Simulation summary

formula; space group; functional; remark; formation energy from the elements [eV/atom]; measured
Hf₃Si₂; P4/mbm; r2SCAN; -; -0.84; -
YAH (yttrium orthoaluminate); -; PBE0; -; -3.39; YAlO3 (perovskite, Pnma): formation enthalpy -1813.4 kJ/mol (298 K)
δ-tantalum nitride; Fm3̄m; HSE06+D3; -; -1.03; TaN (phase not stated): formation enthalpy -1.26 eV/atom (298 K)
lead chromate; P2₁/c; revPBE; it relaxed far from the starting structure; -1.59; formation enthalpy -930.9 kJ/mol (298.15 K)
HfRh; Pm-3m; rVV10; -; -0.83; formation enthalpy -191.6 kJ/mol, or -0.9929 eV/atom (experimental value quoted from Topor and Kleppa)
B2 ZrRu; Pm3̄m; vdW-DF3-opt2; -; -0.67; formation enthalpy -150 kJ/mol (calorimetry)
TlGaTe2; I4/mcm; HSEsol; -; -0.43; -
Th₃Si₂; P4/mbm; LAK; -; -0.67; formation enthalpy -279.6 kJ/mol (298 K)